Simulation summary

Crystal & Symmetry & Functional & Calculated energy band gap [eV] & experiment \\
\hline
KBiS$_2$ & R$\bar{3}$m, No. 166 & GW (G0W0@PBE) & 2.13 & band gap = 1.55 eV (powder, diffuse reflectance) \\